Simulation summary

compound & space group & system & experiment & theory & volume [Å³ per atom] \\
\hline
BaPbTi2O6 & Fm-3m & - & - & DFT-PBE & 12.8 \\
Pt$_4$Pd$_3$NiSi$_8$ & Pm & +3% biaxial strain in the (001) plane & - & MACE-MPA-0 (machine-learned potential) & 15.2 \\
BaSrZr$_2$S$_6$ & P-6m2 & at 0.5 GPa & - & DFT-PBE & 25.1 \\
Ni4AuCuSn2 & Amm2 & - & - & DFT-PBEsol & 13.6 \\
chalcopyrite BeSiN$_2$ & I-42d & +0.8% uniaxial strain along [001] & unstrained BeSiN2 (Pna21): volume = 8.36 Å³/atom (diffraction) & DFT-PBEsol & 8.4 \\
LaPd$_2$Sb$_2$ & P4/nmm & - & - & PET-MAD-S 1.6 (machine-learned potential) & 22.9 \\
GaAl$_3$O$_6$ & R3 & +3% uniaxial strain along [0001] & - & PET-MAD-S 1.6 (machine-learned potential) & 9.0 \\
TaMoS$_3$Se & P3m1 & +1% biaxial strain in the (0001) plane & - & rev-vdW-DF2 & 19.6 \\
Cd2Zn3S3Se2 & R3m & -1.5% uniaxial strain along [0001] & - & Stillinger-Weber (force field) & 22.8 \\
CdHgTe$_2$ & P-4m2 & +2% uniaxial strain along [100] & - & Stillinger-Weber (force field) & 34.1 \\
ScGa$_3$O$_6$ & Cm & - & - & DFT (LDA) & 10.9 \\
AuGaSe$_2$ & P-3m1 & - & - & PET-OMat-S (machine-learned potential) & 21.1 \\
WC-type MoP & - & -3% biaxial strain in the (0001) plane & unstrained MoP (P-6m2): volume = 14.35 Å³/atom (diffraction) & revPBE & 14.1 \\
wurtzite AlN & P63mc & - & volume = 10.43 Å³/atom (diffraction) & PW91 & 10.7 \\
Mg$_2$ZnO$_3$ & I4/mmm & - & - & rigid-ion Morse (force field) & 9.4 \\
GeSi$_3$C$_3$Sn & P3m1 & - & - & GFN1-xTB (tight binding) & 14.3 \\
monoclinic Ga2S3 & Cc & - & volume = 21.34 Å³/atom (294 K, diffraction) & DFT-PBEsol & 21.3 \\
Ti$_2$SSe$_2$Te & P3m1 & - & - & rev-vdW-DF2 & 22.6 \\
Ba$_3$HfTi$_2$O$_9$ & Cmmm & +2% uniaxial strain along [100] & - & DFT-PBE & 13.8 \\
In$_6$PAs$_5$ & P3m1 & +2.4% biaxial strain in the (0001) plane & - & r2SCAN+D3(BJ)-ATM & 28.6 \\
Ga$_2$AlP$_3$ & I-4m2 & - & - & DFT-PBE & 20.9 \\
pyrite-type CdSe$_2$ & Pa-3 & -1% biaxial strain in the (001) plane & - & PET-OMat-S (machine-learned potential) & 25.6 \\
PbBi2TiO6 & R3 & - & - & DFT-PBEsol & 14.9 \\
HfSnSe$_4$ & P-3m1 & at 1.5 GPa & - & PBE+D3(BJ) & 24.0 \\